Compound & Space group & Case & Method & Remark & Result & experimental value \\
\hline
As1 Si2 Ti6 & P$\bar{6}$2m, no. 189 & - & rSCAN & doubtful: it includes the strain energy of another functional's geometry & heat of formation -0.81 eV/atom & - \\
Fe1 Mn1 Ni1 & I4mm, no. 107 & - & PBEsol & doubtful & net magnetic moment μ 0.19 μB per atom & - \\
Ag1 Cu3 Ru2 & Amm2, no. 38 & pressurized to 3 GPa & HSE06 & - & calculated VBM–CBM gap 0.00 eV & - \\
Br2 H5 N1 & Imm2, no. 44 & - & LDA & - & calculated VBM–CBM gap 5.60 eV & - \\
chalcopyrite AgTlSe$_2$ & - & - & LDA & - & softest optical mode frequency at q = 0 (negative if unstable) 28.64 1/cm & - \\
zinc-blende InP & F-43m & - & PBEsol & - & directionally averaged lattice thermal conductivity κ$_L$ at 300 K 66.43 W/m-K; average κ$_L$ at 300 K (isotopically pure) 67.15 W/m-K & thermal conductivity = 68 W/(m K) (cubic, 300 K) \\
Al2 Ga1 Ir1 & Cmcm, no. 63 & - & PBEsol & - & electron-phonon resistivity at 300 K 28.8 micro-ohm cm & - \\
Pt1 Si1 Zr1 & Pnma, no. 62 & - & LDA & - & mean atomic volume 15.7 Å³ per atom & volume = 16.17 Å³/atom (295 K, diffraction) \\